DFT results

With AM05, we obtain for a nanosheet of GeBiSbTe4 (remark: doubtful) an ionisation energy of 5.06 eV.
Calculations on ordered Ge1.5Si1.5N4 (Pm, monoclinic) (+2% uniaxial strain parallel to [001]) with DFT (PBE) yield an electron effective mass of 0.36 m_0.
Calculations on LuYOsMg (F-43m) with DFT (PBE) yield a lowest optical phonon frequency at Γ (imaginary shown as negative) of 98.26 1/cm.
Calculations on ordered Ge0.3Si0.7 (Cm, monoclinic) (under biaxial strain of +2% in the (100) plane) with GFN1-xTB (tight binding) (remark: doubtful: the gap is so narrow that the bands may be inverted) yield a hole effective mass (harmonic mean over directions) of 0.239 m_0.
With DFT (PBEsol), we obtain for ordered Mg0.4Zn0.6O (Cm, monoclinic) (sheared by +4.5% between the [010] and [001] axes) an average nearest-neighbor distance of 1.970 Å, a d_min(O–first shell) of 1.960 Å and a longest O–neighbour distance in the first coordination sphere of 1.989 Å.
With DFT-LDA, we obtain for MnPS3 (C2/m, monoclinic) a maximum site-projected spin moment of 4.328 μB. Experiment gives it an ordered moment of 4.43 μB (monoclinic layered, antiferromagnetic, for Mn, neutron powder diffraction).
With DFT (PBEsol), we obtain for Lu4CoSn8 (Pmm2, orthorhombic) an atomic volume of 23.1 Å3/atom.
With DFT (PBEsol), we obtain for La2NiMnS6 (Fm-3m, cubic) (at 2.5 GPa) an atomic volume of 18.0 Å3/atom.
With PW91, we obtain for TaSi2C3 (P3m1, trigonal) a near-Fermi-level density of states (DOS, window half-width ≈ 0.2 eV) of 0.340 states/eV per atom.
With PET-OMat-S (machine-learned potential), we obtain for ZrSi2CGe2 (P3m1) (remark: without LO-TO splitting) an ω_max(Γ) of 688 1/cm.
With r2SCAN meta-GGA, we obtain for Au3In (P-3m1, trigonal) (remark: doubtful: it includes the strain energy of another functional's geometry) a formation enthalpy of -0.02 eV atom⁻¹.
With SevenNet-0 (machine-learned potential), we obtain for MnZnTiO4 (Imma, orthorhombic) (+0.75% uniaxial strain parallel to [001]) an atomic volume of 11.6 Å3/atom.
With MACE-MPA-0 (machine-learned potential), we obtain for InScSe3 (P63/mmc, hexagonal) an atomic volume of 27.3 Å3/atom.
Calculations on Ba4AuCrO6 (Cmcm, orthorhombic) with PBE+U yield a magnetic moment per atom of 0.00 μ_B/atom.
With DFT (PBEsol), we obtain for In2Ga4ScAlSe12 (P1, triclinic) (under biaxial strain of -0.75% in the (010) plane) a hole effective mass (harmonic mean over directions) of 0.812 m_0, a strain-induced change in total energy of 0.427 meV/atom and a direction-averaged in-plane stress σ_ip (positive for tension) of -0.382 GPa.
Calculations on Ru7B3 (P63mc, hexagonal) with TPSS yield a near-Fermi-level density of states (DOS, window half-width ≈ 0.4 eV) of 0.861 states/eV per atom.